Simulation summary

When Ge4Si (I-4m2) is calculated with HSE06, the calculated widest gap near the Fermi level is 0.907 eV and the calculated gap between filled and empty levels is 0.907 eV. Experimentally, Ge0.8Si0.2 (diamond, random alloy, Fd-3m) has a band gap of 0.85 eV (300 K).
When the (110) surface of VN (F-43m) (7.7 Å film) is calculated with LDA, the surface energy is 1.99 J/m².